DFT results

r²SCAN gives TaMoPtNi (space group Pmmm, #47) an atomic volume of 14.6 A^3/atom. r²SCAN predicts that CsKNa2Te2 (space group P4mm, #99) (-1.2% biaxial strain in the (110) plane) has an atomic volume of 37.6 A^3/atom. GGA-PBEsol gives CsCl-type cobalt monosilicide (space group Pm-3m, #221) (-1.5% biaxial strain in the (001) plane) an atomic volume of 10.5 A^3/atom. GGA-PBEsol predicts that RbSiH2 (space group C2) (-1% biaxial strain in the (100) plane) has an atomic volume of 22.9 A^3/atom. r2SCAN+SOC predicts that PtPd (space group Pmmn, #59) has an atomic volume of 15.1 A^3/atom. optB88-vdW gives HfNi3 (space group Pm-3m, #221) an atomic volume of 12.9 A^3/atom. SevenNet-0 (machine-learned potential) predicts that alpha-cristobalite germanium dioxide has an atomic volume of 15.8 A^3/atom. In the lab, GeO2 (P42/mnm) shows a volume of 9.21 Å³/atom (diffraction). r2SCAN+rVV10 predicts that CaCl2-type RuO2 (space group Pnnm) has an atomic volume of 10.4 A^3/atom. Experimentally, RuO2 (P42/mnm) has a volume of 10.46 Å³/atom (diffraction). r2SCAN+rVV10 gives TaNiCu2 (space group P4mm) an atomic volume of 12.7 A^3/atom. r²SCAN predicts that BaV2PdO8 (space group P-3, #147) has an atomic volume of 14.2 A^3/atom. GGA-PBEsol gives Pd2Ni2GeSi (space group P4mm, #99) an atomic volume of 12.8 A^3/atom. r²SCAN gives Cd2GeSiAsP3 (space group P1, #1) an atomic volume of 22.5 A^3/atom. r2SCAN+SOC gives ZrZnAg2 (space group I-4m2) an atomic volume of 17.5 A^3/atom. HSE predicts that Nb2WMo (space group P4/mmm) has an atomic volume of 16.5 A^3/atom. r2SCAN+D3(BJ) gives MgSc2Ti (space group Cmmm, #65) an atomic volume of 21.6 A^3/atom. PBEsol+D3(BJ) predicts that Zn2Al2Se5 (space group P-3m1, #164) has an atomic volume of 21.1 A^3/atom. SOGGA gives BaAl2AgSi (space group I4mm, #107) an atomic volume of 21.2 A^3/atom. r2SCAN+SOC gives NaSrCaInBr6 (space group R3, #146) an atomic volume of 35.0 A^3/atom. HSE gives La6CoO12 (space group R-3, #148) an atomic volume of 15.6 A^3/atom. GGA-PBEsol gives ZrOsGe (space group P-62m, #189) an atomic volume of 16.3 A^3/atom. PET-OMat-S (machine-learned potential) gives L12 TaRh3 an atomic volume of 14.7 A^3/atom. In experiments on it, the volume is 14.38 Å³/atom (diffraction). DFT-LDA gives MoAlSi (space group Fdd2) an atomic volume of 13.9 A^3/atom. GFN1-xTB (tight binding) gives Al5P4As (space group I-4m2) an atomic volume of 21.5 A^3/atom. MACE-MPA-0 (machine-learned potential) gives CdHgS2 (space group Cm) an atomic volume of 26.7 A^3/atom. vdW-DF-cx gives ordered Cs2Te0.5Se0.5 (space group P4/mmm, #123) an atomic volume of 51.6 A^3/atom. PET-MAD-S 1.6 (machine-learned potential) gives CaMg5As4 (space group P-3m1, #164) an atomic volume of 22.2 A^3/atom. GGA-PBEsol gives ScTaN2 (space group P63/mmc) an atomic volume of 10.5 A^3/atom. HSE predicts that ScCo3B2 (space group P6/mmm, #191) (+3% uniaxial strain along [11-20]) has an atomic volume of 10.1 A^3/atom. In the lab, unstrained ScCo3B2 (P6/mmm) shows a volume of 10.23 Å³/atom (diffraction). GGA-PBEsol gives ZnV2O6 (space group Amm2) (-1% biaxial strain in the (001) plane) an atomic volume of 14.7 A^3/atom. In experiments on unstrained ZnV2O6 (C2), the volume is 11.07 Å³/atom (diffraction). MACE-MPA-0 (machine-learned potential) gives Nb3Co (space group Pm-3n, #223) an atomic volume of 16.2 A^3/atom. rSCAN gives half-Heusler titanium cobalt antimonide (space group F-43m, #216) (-3% uniaxial strain along [110]) an atomic volume of 16.5 A^3/atom. rev-vdW-DF2 gives Zr5Hg (space group P4/mmm, #123) an atomic volume of 22.6 A^3/atom.